{"compound": "A15 V₃Au", "system": "+1.6% biaxial strain in the (110) plane, other dimensions held", "method": "r2SCAN", "lowest zone-centre optic mode frequency (negative when imaginary) [cm⁻¹]": 79.25}
{"compound": "Lu₃GeSe₂", "space_group": "Immm", "method": "PBEsol", "lowest zone-centre optic mode frequency (negative when imaginary) [cm⁻¹]": 69.52}
{"compound": "ZrS₂", "space_group": "P6₃mc", "system": "+3% uniaxial strain along [11-20]", "method": "PET-OMat-S+D3(BJ) (machine-learned potential)", "lowest zone-centre optic mode frequency (negative when imaginary) [cm⁻¹]": 28.61}
{"compound": "AgCu₅", "space_group": "P4/mmm", "system": "at 20 GPa", "method": "r2SCAN", "lowest zone-centre optic mode frequency (negative when imaginary) [cm⁻¹]": 100.6}
{"compound": "SrZn₂PbTeSe₃", "space_group": "Pm", "method": "HSE06", "lowest zone-centre optic mode frequency (negative when imaginary) [cm⁻¹]": 37.60}
{"compound": "In₂O₃", "space_group": "C2/m", "system": "on the lattice of Sc2O3", "method": "PBEsol", "lowest zone-centre optic mode frequency (negative when imaginary) [cm⁻¹]": 82.57, "relative permittivity εr (electronic contribution, averaged over directions)": 4.950, "n_avg (long-wavelength limit, mean over directions)": 2.225, "expt.": "unstrained In2O3 (Ia-3): electronic permittivity = 4.08 (single crystal), refractive index = 2.043 (single crystal, at 800 nm)"}
{"compound": "GaN", "space_group": "R3m", "system": "at 7.5 GPa", "method": "r2SCAN", "lowest zone-centre optic mode frequency (negative when imaginary) [cm⁻¹]": 89.62, "relative permittivity εr (electronic contribution, averaged over directions)": 5.324, "n_avg (long-wavelength limit, mean over directions)": 2.308, "ne − no": 0.015, "expt.": "GaN (hexagonal, P63mc) at ambient pressure: electronic permittivity = 5.35 (298 K); GaN (wurtzite, P63mc) at ambient pressure: refractive index = 2.5"}
{"compound": "tetragonal rutile SnO₂", "system": "at 5 GPa", "method": "PBEsol", "lowest zone-centre optic mode frequency (negative when imaginary) [cm⁻¹]": 78.80, "lattice thermal conductivity at room temperature, averaged over x, y and z [W/(m·K)]": 38.43, "κL (⊥ c, 300 K) [W/(m·K)]": 32.64, "c-axis κ_lat at room temperature [W/(m·K)]": 50.01, "lattice thermal conductivity (κxx + κyy + κzz)/3 at room temperature with one isotope per element [W/(m·K)]": 40.40, "expt.": "SnO2 (P42/mnm) at ambient pressure: thermal conductivity = 30.3 W/(m K) (ceramic, 311 K, 98% SnO2, bulk density 6.62 g/cm3), thermal conductivity = 98 W/(m K) (along c, 300 K); SnO2 (rutile, P42/mnm) at ambient pressure: thermal conductivity = 55 W/(m K) (in the basal plane)"}
{"compound": "AlGa₃S₄", "space_group": "C2", "method": "HSE06", "lowest zone-centre optic mode frequency (negative when imaginary) [cm⁻¹]": -122.1}
{"compound": "TiHfZr₂", "space_group": "P4/mmm", "method": "HISS+SOC", "lowest zone-centre optic mode frequency (negative when imaginary) [cm⁻¹]": 99.48}
{"compound": "Li₂CdI₄", "space_group": "P4̄2m", "method": "PBEsol", "lowest zone-centre optic mode frequency (negative when imaginary) [cm⁻¹]": 39.01, "relative permittivity εr (electronic contribution, averaged over directions)": 3.896, "n_avg (long-wavelength limit, mean over directions)": 1.974, "ne − no": -0.005}
{"compound": "SiBiSe₃", "space_group": "P3̄1m", "method": "HSE06+D3", "lowest zone-centre optic mode frequency (negative when imaginary) [cm⁻¹]": 30.80}
{"compound": "CsIrTe2", "space_group": "P-3m1", "method": "r2SCAN", "lowest zone-centre optic mode frequency (negative when imaginary) [cm⁻¹]": 50.25, "relative permittivity εr (electronic contribution, averaged over directions)": 10.55, "n_avg (long-wavelength limit, mean over directions)": 3.248}
{"compound": "Z phase (NbCrN)", "system": "+2% uniaxial strain along [001]", "method": "MACE-MPA-0 (machine-learned potential)", "lowest zone-centre optic mode frequency (negative when imaginary) [cm⁻¹]": 119.3}
{"compound": "Cs₂LiTlCl₆", "space_group": "Fm3̄m", "method": "PBEsol", "lowest zone-centre optic mode frequency (negative when imaginary) [cm⁻¹]": 39.62, "relative permittivity εr (electronic contribution, averaged over directions)": 3.545, "n_avg (long-wavelength limit, mean over directions)": 1.883, "ne − no": 0.000}
{"compound": "BaCaCdAg", "space_group": "Amm2", "method": "PBEsol", "lowest zone-centre optic mode frequency (negative when imaginary) [cm⁻¹]": 67.69, "λep": 0.299, "electronic mean free path ℓ at room temperature [nm]": 6.942}
{"compound": "Ba₂CuAu", "space_group": "R3m", "method": "HSE06", "lowest zone-centre optic mode frequency (negative when imaginary) [cm⁻¹]": 47.72}
{"compound": "WAlO₄", "space_group": "Cmmm", "system": "+3.6% biaxial strain in the (010) plane, other dimensions held", "method": "r2SCAN", "remark": "doubtful", "lowest zone-centre optic mode frequency (negative when imaginary) [cm⁻¹]": 43.89}
{"compound": "Nb₂V₃Al", "space_group": "R3̄m", "method": "HSE06", "lowest zone-centre optic mode frequency (negative when imaginary) [cm⁻¹]": 146.3}
{"compound": "Cu₂MgSiSe₂Te₂", "space_group": "Fmm2", "method": "r2SCAN", "lowest zone-centre optic mode frequency (negative when imaginary) [cm⁻¹]": 52.31}
{"compound": "PdNiBi", "space_group": "P6̄2m", "method": "HSE06", "lowest zone-centre optic mode frequency (negative when imaginary) [cm⁻¹]": 35.90}
{"compound": "Sr₂TaNbO₇", "space_group": "Cm", "system": "-4.5% biaxial strain in the (001) plane, other dimensions held", "method": "PBEsol", "lowest zone-centre optic mode frequency (negative when imaginary) [cm⁻¹]": -47.42, "relative permittivity εr (electronic contribution, averaged over directions)": 3.534, "n_avg (long-wavelength limit, mean over directions)": 1.880}
{"compound": "In₂GaAlAs₄", "space_group": "R3m", "method": "PET-OMAD-S (machine-learned potential)", "lowest zone-centre optic mode frequency (negative when imaginary) [cm⁻¹]": 35.19}
{"compound": "Sn₆SiO₈", "space_group": "F4̄3m", "method": "PBEsol", "lowest zone-centre optic mode frequency (negative when imaginary) [cm⁻¹]": -55.17, "relative permittivity εr (electronic contribution, averaged over directions)": 5.716, "n_avg (long-wavelength limit, mean over directions)": 2.391, "ne − no": 0.000}